Calculated properties

Compound; Space group; System; Theory; Remark; Theoretical direct band gap [eV]; expt.
α-Ga2O3; No. 167; -; DFT (PBE); -; 2.575; smallest direct gap = 5.3 eV (α (corundum))
orthorhombic iron titanium oxide (Fe2TiO5); No. 63; +1.5% (100) biaxial strain; DFT (PBEsol); doubtful; 0.571; unstrained Fe2TiO5 (alloy, Cmcm): smallest direct gap = 2.16 eV (diffuse reflectance)
monoclinic magnesium zinc oxide (Mg3Zn5O8); No. 6; Pm-type order, 46% pairs of dissimilar atoms; BLYP; -; 1.740; -
monoclinic tungsten molybdenum telluride (WMoTe4); No. 12; -; DFT (PBE); -; 1.051; -